DFT results

Compound	Symmetry	Theory	Result	lab value
Tl3PS4 (thallium tetrathiophosphate)	Pnma	r²SCAN	lattice parameter a 8.907 Å; length of lattice vector b 10.946 Å; c 9.104 Å	a = 8.733, b = 10.849, c = 8.959 Å (diffraction, on the paper's own axes)
AuHf2	I4/mmm	r²SCAN+D4	lattice parameter a 3.223 Å; c 11.658 Å	a = 3.231, c = 11.606 Å (C11b)